DFT results

| Crystal | Symmetry | measured | Method | Calculated band gap [eV] |
|---|---|---|---|---|
| Rb2SiTe3 | C2/m, no. 12 | - | hybrid DFT (HSE06) | 1.62 |
| WBaO4 | I-4, no. 82 | - | PBE0 | 7.29 |
| LuOBr | P4/nmm, no. 129 | - | G0W0 with spin-orbit coupling | 6.38 |
| Cu2CsCl3 | Cmcm, no. 63 | Cu2CsCl3 (Cmcm): optical gap 4.33 eV (film, 90 K, optical absorption) | hybrid DFT (HSE06) | 3.43 |